DFT results

LaMn$_{2}$GeN in Cmcm, no. 63 was studied in r²SCAN, where its formation energy equals -0.9 eV/atom.
Within r²SCAN+U, Cs$_{2}$RbCrO$_{4}$ in P2$_{1}$, no. 4 (remark: the magnetic order is undecided) is found to have a net magnetic moment of 0.1 μB/atom.
In the lab, LiClO4 (Pnma) shows a volume of 11.91 Å³/atom (173 K, diffraction). LiClO4 in I-42m was studied in HSEsol, where its volume equals 12 Å³/atom.
Within r²SCAN, Ba2B6O11 in Pc is found to have a net magnetic moment of 0.0 μB/atom.
Within r²SCAN, VFe$_{3}$ in Fm$\bar{3}$m, no. 225 is found to have a largest atomic moment of 2.68 μB, a magnetisation of 1.31 T and a size of the spin polarisation at Fermi level of 26 %.
Within r²SCAN+U, with Eu²⁺ and U = 5 eV, Eu2BN2Cl in R-3m is found to have a position of the lowest empty 4f level by r2SCAN+U of 11.2 eV and a position of the highest filled 4f level by r2SCAN+U of 1.0 eV.
Within r²SCAN+rVV10, Cu$_{2}$CdO$_{4}$ in Fd$\bar{3}$m, no. 227 is found to have a largest atomic moment of 1.02 μB, a magnetisation of 0.60 T and a lead of parallel spins over the best other order of 6 meV per magnetic atom.
Within the filling of voids (a learned potential's choice of filling), FeCr$_{2}$O$_{7}$ in C2, no. 5 (element: Li) is found to have a Li atoms taken up per formula unit of 1.
LuMgNi$_{2}$P$_{2}$ in P6$_{3}$/mmc, no. 194 was studied in r²SCAN, where its bulk modulus equals 115 GPa.
Li$_{2}$PtSn in F$\bar{4}$3m, no. 216 was studied in r²SCAN, where its formation energy equals -0.7 eV/atom.
Na$_{3}$Ag$_{2}$Br$_{5}$ in I4/mmm, no. 139 was studied in HSEsol, where its theoretical band gap equals 2.6 eV.
Within r²SCAN+rVV10, ordered RbI$_{0.5}$Cl$_{0.5}$ in Fm$\bar{3}$m, no. 225 is found to have a theoretical band gap of 4.9 eV.
Within r²SCAN+rVV10, Bi$_{2}$MoO$_{5}$Br$_{2}$ in Amm2, no. 38 is found to have a volume of 20 Å³/atom.
Within PBE, Eu$_{2}$Nb$_{5}$O$_{9}$ in P4/mmm, no. 123 is found to have a bulk modulus of 181 GPa.
Within HSE06, LaAuO$_{2}$ in Pmmn, no. 59 is found to have a theoretical band gap of 2.6 eV.
TaMoReB6 in P3m1 (no spin) was studied in r²SCAN, where its volume equals 9 Å³/atom.